| Compound | Symmetry | Case | Method | Remark | Result | measured |
|---|---|---|---|---|---|---|
| CsW3O9 | P6/mmm | +1% uniaxial strain along [0001] | SevenNet-l3i5 (machine-learned potential) | - | volume 14.9 Å³/atom | - |
| CoGe2Ni | Pmc21 | - | DFT (LDA) | - | density of states within about 0.2 eV of the Fermi level 0.352 states/eV per atom | - |
| Al3As2P | P3m1 | - | DFT-PBEsol | - | theoretical smallest direct gap 1.936 eV | - |
| ordered Sn0.5GeSi1.5N4 | Pm | +2.4% equibiaxial strain in (001) | DFT-PBEsol | - | mean in-plane stress, positive in tension 5.901 GPa | - |
| TaMoN2 | P-6m2 | - | PET-OMat-S (machine-learned potential) | - | lowest optical phonon at the zone centre (negative if imaginary) 148.8 cm⁻¹ | - |
| FeS6Ta3 | P6322 | uniaxial strain ε = -1.5% along [0001] | DFT-HSE06 | - | net magnetic moment 0.10 μB/atom | - |
| Si4TiV | Amm2 | - | revTPSS | doubtful: it includes the strain energy of another functional's geometry | formation energy -0.56 eV/atom | - |
| Al2Cd3O6 | R3m | - | SevenNet-0 (machine-learned potential) | without LO-TO splitting | highest zone-center phonon frequency 583 cm-1 | - |
| ordered Ge0.5Si0.5AsCl | C2 | +1.5% equibiaxial strain in (001) | GLLB-SC | - | theoretical band gap 1.68 eV | - |
| Mg3PbS4 | R3m | external pressure of 4.5 GPa | DFT-PBE | - | theoretical band gap 1.40 eV | - |
| F3LiMn | R-3 | (11-20) in-plane biaxial strain of -1.5%, no out-of-plane cell relaxation | DFT-r2SCAN | - | largest spin moment on one atom 4.590 μB; energy relative to the unstrained cell 3.243 meV/atom; mean in-plane stress, positive in tension -2.541 GPa | - |
| ordered VSnS3.5Se0.5 | P3m1 | - | PET-OMat-S+D3(BJ) (machine-learned potential) | - | lowest optical phonon at the zone centre (negative if imaginary) 20.01 cm⁻¹ | - |
| Li2TiSiO5 | P4/nmm | +1.5% biaxial strain in the (001) plane, other dimensions held | DFT-PBEsol | - | lowest optical phonon at the zone centre (negative if imaginary) -49.40 cm⁻¹; mean electronic relative permittivity 3.589; long-wavelength refractive index (mean over directions) 1.894; birefringence (extraordinary less ordinary index) -0.071 | - |
| Al2Cd3Pd3 | Pmm2 | - | DFT-PBE | - | volume 17.3 Å³/atom | - |
| Ge6NbW2 | C222 | - | DFT-PBEsol | - | density of states within about 0.2 eV of the Fermi level 0.339 states/eV per atom | - |
| NV | Fm-3m | - | DFT-PBEsol | - | density of states within about 0.2 eV of the Fermi level 0.820 states/eV per atom; mean Fermi velocity 4.521 10⁵ m/s | - |
| beta-Ge3N4 | P63/m | - | PBE+D3(BJ) | - | theoretical band gap 1.77 eV | - |
| ordered Sn0.25Ge0.25Si0.5O2 | P321 | P321 configuration, 100% heteroatomic pairs | rigid-ion Morse (force field) | - | highest zone-centre vibration of the computed cell 1078 cm⁻¹; energy relative to the P3 order 0.128 meV/atom | - |
| CoIrRuSi6 | I4mm | - | PET-OMat-S (machine-learned potential) | - | lowest optical phonon at the zone centre (negative if imaginary) 97.13 cm⁻¹ | - |
| BiFe2O6Ti | R3 | -1% equibiaxial strain in (11-20) | DFT-PBEsol | - | net magnetic moment 0.01 μB/atom | - |
| TiMoSe4 | P-6m2 | +1% uniaxial strain along [0001] | GFN1-xTB (tight binding) | doubtful: it relaxed to a cell whose proportions differ from the given one's by over 8% | density of states within about 0.2 eV of the Fermi level 0.270 states/eV per atom; energy relative to the unstrained cell 0.211 meV/atom; uniaxial stress, positive in tension 0.691 GPa | - |
| BiKO6Ru2 | Imm2 | - | DFT-HSE06 | - | net magnetic moment 0.40 μB/atom | - |
| ordered Sn0.5Ge0.5ScSbS4 | C222 | +3% equibiaxial strain in (001) | DFT-PBEsol | - | lattice constant a 7.817 Å; lattice constant b 11.03 Å; lattice constant c 7.423 Å; density 4.055 g/cm³; mean distance to the nearest neighbour 2.604 Å; shortest distance from Ge to its first shell of neighbours 2.607 Å | - |
| O6SnSrTi2 | Amm2 | - | mBJ | - | mean electron effective mass 1.00 m_e | - |
| α-cristobalite SiO2 | P41212 | - | HSE06@PBE | - | theoretical smallest direct gap 7.330 eV | SiO2 (P42/mnm): optical gap 8.75 eV (single crystal, 290 K, optical absorption threshold) |
| MgScB4 | Pmmm | - | SevenNet-0 (machine-learned potential) | without LO-TO splitting | highest zone-center phonon frequency 733 cm-1 | - |
| BrGa2P | R3m | - | PBE+D3(BJ) | - | elastic constant C13 8.64 GPa; elastic constant C33 31.11 GPa; elastic constant C44 5.41 GPa; Poisson's ratio (Hill average) 0.283 | - |
| ordered Ta0.25Nb0.75N | C2/m | - | DFT-r2SCAN | - | density of states within about 0.2 eV of the Fermi level 0.363 states/eV per atom | - |
| In2AlP3 | P3m1 | on the lattice of In2AlAs3 | r2SCAN+rVV10 | without LO-TO splitting | highest zone-center phonon frequency 389 cm-1 | - |
| InGa4AlSb6 | P3m1 | - | DFT-r2SCAN | - | density 5.307 g/cm³; mean distance to the nearest neighbour 2.678 Å; lattice constant a 4.377 Å; lattice constant c 21.71 Å; mean distance from the Sb site to its 4 nearest neighbours 2.692 Å | - |
| wurtzite MgS | P63mc | - | DFT-r2SCAN | - | theoretical smallest direct gap 4.162 eV | - |
| MoSeTe | - | isolated sheet, -2.4% in-plane biaxial strain | HSE06@PBE | - | theoretical band gap 1.77 eV | - |